Computed values

HSE06 gives SnNi₄SiO₈ in F4̄3m a formation energy per atom of -1.79 eV per atom.
MACE-MPA-0 (machine-learned potential) gives C16 NiZr₂ in I4/mcm a formation energy per atom of -0.33 eV per atom. Experimentally, NiZr2 (I4/mcm) has a formation enthalpy of -93.61 kJ/mol, or -0.3234 eV/atom (298 K, direct synthesis calorimetry).
SevenNet-0 (machine-learned potential) gives NiLaAs in I4₁md a formation energy per atom of -1.09 eV per atom.
r²SCAN+rVV10 gives Fe3CoNi2Zn2N2 in Fmmm a formation energy per atom of -0.14 eV per atom.
optB88-vdW predicts that Cd₂Be₂Se₃Te in Pm has a formation energy per atom of -0.49 eV per atom.
HSE06 predicts that AlGaIn₂SbAs₂P in Cm has a formation energy per atom of -0.36 eV per atom.
PBEsol gives TlPt₃ in Pm3̄m a formation energy per atom of -0.03 eV per atom.
HSE06 gives CoMoP in P6̄2m (remark: doubtful: it includes the strain energy of another functional's geometry) a formation energy per atom of -0.48 eV per atom.
LDA predicts that HgAg₂GeTe₄ in I4̄ has a formation energy per atom of -0.04 eV per atom.
r²SCAN predicts that Ru₂VTa in P4/mmm has a formation energy per atom of -0.29 eV per atom.
MACE-MPA-0 (machine-learned potential) predicts that Mo3Al5 in Fmm2 has a formation energy per atom of -0.16 eV per atom.
r²SCAN predicts that CdNa₂Cl₄ in Cmmm has a formation energy per atom of -1.80 eV per atom.
TM gives ZrBi₂ZnO₆ in R3 a formation energy per atom of -1.98 eV per atom.
optB88-vdW gives NbTiN in P31m a formation energy per atom of -1.27 eV per atom.
MS-B86bl gives V₃MnP₂ in I4mm a formation energy per atom of -0.66 eV per atom.
r²SCAN+D3(BJ)-ATM gives NbZrLaO₆ in P312 a formation energy per atom of -3.48 eV per atom.
PBEsol+D3(BJ) predicts that La6Tl4AlGa in C2/m (remark: doubtful: it includes the strain energy of another functional's geometry) has a formation energy per atom of -0.40 eV per atom.
PET-OMat-S (machine-learned potential) gives Au₄Mg₂SeS₇ in P1 a formation energy per atom of -0.38 eV per atom.
LDA predicts that CuAu₃Hf₂ in P4mm has a formation energy per atom of -0.52 eV per atom.
SOGGA11 gives In3P2 in P-3m1 a formation energy per atom of -0.04 eV per atom.
SevenNet-0 (machine-learned potential) predicts that Ru₄WSc₃ in P4/mmm has a formation energy per atom of -0.51 eV per atom.
HSE06 gives BiCuRb₂ in Cmcm a formation energy per atom of -0.30 eV per atom.
WC gives Ca₄Sr₂P₃At₃ in C2/m (remark: doubtful: it includes the strain energy of another functional's geometry) a formation energy per atom of -1.42 eV per atom.
PET-OMat-S (machine-learned potential) predicts that Al₂Ga₂Sc₃N₇ in R3̄m has a formation energy per atom of -1.16 eV per atom.